Computed values

We ran r2SCAN+rVV10 on ZrCo₂P₂ in P3̄m1, trigonal (at 3 GPa) and found that its volume is 13.6 Å³/atom. We ran r2SCAN+D3(BJ) on BiSbSTe₂ in Cm, monoclinic and found that its volume is 30.9 Å³/atom. We ran PET-MAD-S 1.6 (machine-learned potential) on LiCuInAlTe₄ in I4̄, tetragonal (+3% uniaxial strain along [110]) and found that its volume is 30.3 Å³/atom. When Na2CsNbO4 in I-42m is calculated with vdW-DF3-opt2, the volume is 17.9 Å³/atom. We ran DFT (PBEsol) on ZrMo4 in R-3m and found that its volume is 16.3 Å³/atom. When TiNi₅ in Cmmm, orthorhombic (-1% uniaxial strain along [001]) is calculated with SOGGA, the volume is 10.8 Å³/atom. When Ti₃Ta₂NbFe₃Ru₃ in Cmm2, orthorhombic is calculated with PET-OMat-S (machine-learned potential), the volume is 14.6 Å³/atom. We ran vdW-DF2 on Ag₂GeTe₃ in Cmc2₁, orthorhombic and found that its volume is 35.8 Å³/atom. When ordered Mn₂Ga₀.₅Al₀.₅ in Cmmm, orthorhombic is calculated with PET-OMat-S (machine-learned potential), the volume is 11.6 Å³/atom. We ran r2SCAN+D3(BJ) on CaN₂ in I4/mmm, tetragonal and found that its volume is 12.4 Å³/atom. We ran mBEEF on Pb5S2Se3 in I4/mmm (-1.5% biaxial strain in the (001) plane) and found that its volume is 27.7 Å³/atom. We ran DFT (r2SCAN) on Sr₂Ag₃In in Cm, monoclinic and found that its volume is 26.7 Å³/atom. We ran hybrid DFT (HSE06) on Fe2CoNiPd4P4 in I-42m and found that its volume is 12.3 Å³/atom. We ran DFT (PBEsol) on LiAgAt₂ in P3m1, trigonal and found that its volume is 35.8 Å³/atom. We ran DFT (PBEsol) on MgPd₂Al in P4/mmm, tetragonal and found that its volume is 14.9 Å³/atom. When ordered ZnS₀.₂Se₀.₈ in R3m, rhombohedral (-2.4% biaxial strain in the (11-20) plane) is calculated with MACE-MPA-0+D3(BJ) (machine-learned potential), the volume is 21.5 Å³/atom. When PdSe in P4₂/mmc, tetragonal (at 1.5 GPa) is calculated with DFT (r2SCAN), the volume is 21.5 Å³/atom. In the lab, PdSe (P42/mbc) at ambient pressure shows a volume of 19.50 Å³/atom (153 K, diffraction). We ran SevenNet-l3i5 (machine-learned potential) on Ti3MoCN3 in Pmm2 and found that its volume is 10.0 Å³/atom. We ran DFT (r2SCAN) on Pt₈AgAu in P2/m, monoclinic and found that its volume is 15.6 Å³/atom. We ran DFT (r2SCAN) on Ba2LaNbO6 in R-3 (-1.6% biaxial strain in the (0001) plane) and found that its volume is 16.0 Å³/atom. Experimentally, unstrained Ba2LaNbO6 (C2/m) has a volume of 15.61 Å³/atom (300 K, diffraction). When Mg₆TiO₈ in Fm3̄m, cubic is calculated with MS0, the volume is 10.0 Å³/atom. When TaCo₂Cu in P4/mmm, tetragonal is calculated with DFT (PBEsol), the volume is 11.9 Å³/atom. When MnTiO₃-I is calculated with hybrid DFT (HSE06), the volume is 10.8 Å³/atom. Experimentally, it has a volume of 10.89 Å³/atom (diffraction). We ran DFT-LDA on CS₂ in R3̄c, rhombohedral (at 4 GPa) and found that its volume is 18.3 Å³/atom. When Al₃AsSb₂ in I4̄m2, tetragonal (-1.2% biaxial strain in the (001) plane) is calculated with optB86b-vdW, the volume is 27.2 Å³/atom. When Ti₇Ir in Pm3̄, cubic is calculated with DFT-LDA, the volume is 15.3 Å³/atom. When CdZnSSe in R3m, rhombohedral is calculated with PET-MAD-S 1.6 (machine-learned potential), the volume is 24.0 Å³/atom. When B2PSb in R3m (+4.5% biaxial strain in the (0001) plane) is calculated with DFT (PBEsol), the volume is 15.8 Å³/atom. We ran PET-OMat-S (machine-learned potential) on Na₂GeBrCl₃ in Amm2, orthorhombic and found that its volume is 27.3 Å³/atom. When MoSi in P2₁3, cubic is calculated with vdW-DF-C09, the volume is 14.4 Å³/atom. We ran PBEsol+D3(BJ)+U on CuAgHgSnS4 in I-4 and found that its volume is 21.6 Å³/atom. When PdNi₂Ge₄ in R3̄m, rhombohedral (+4.5% biaxial strain in the (0001) plane) is calculated with DFT (PBEsol), the volume is 16.0 Å³/atom.